Simulation summary

r2SCANh predicts that half-Heusler yttrium platinum antimonide has a calculated least direct gap of 0.92 eV, a density of 9.50 g/cm³ and an energy above competing phases of -198 meV/atom. When YPtSb (F-43m) is measured, the band gap is 0.16 eV (high-temperature resistivity).
HSE06 predicts that Sr3CrO6 [Cmc2_1, No. 36] has a calculated least direct gap of 1.28 eV and a calculated band gap with spin-orbit coupling of 1.27 eV.
r2SCAN+U gives V(PO4)F [C2/c] a calculated least direct gap of 1.26 eV.
r2SCAN gives BaCu2O2 [I41/amd] a calculated least direct gap of 1.60 eV.
HSE06 gives SrSc2Te4 [Pnma, No. 62] a calculated least direct gap of 1.14 eV.
HSE06+D3 predicts that GaSeCl [Pnnm, No. 58] has a calculated least direct gap of 3.76 eV, a density of 4.16 g/cm³ and an energy above competing phases of -33 meV/atom. Experimentally, GaSeCl (phase not stated) has a density of 3.54 g/cm³.
HSE06 predicts that AlOF [Pnma] has a calculated least direct gap of 7.30 eV.
HSE06 gives SrBi2O4 [C2/m, No. 12] a calculated least direct gap of 3.82 eV.
HSE06 predicts that SrBi2Te4 [R-3m, No. 166] has a calculated least direct gap of 1.27 eV.
HSE06 gives PbSnTeO6 [P-31c, No. 163] a calculated least direct gap of 3.64 eV.
HSE06 gives CdZn4Te5 [P3m1, No. 156] a calculated least direct gap of 1.78 eV, a density of 5.55 g/cm³ and an energy above competing phases of 17 meV/atom.
HSE06 gives Sr3W2O9 [R-3c, No. 167] a calculated least direct gap of 5.01 eV.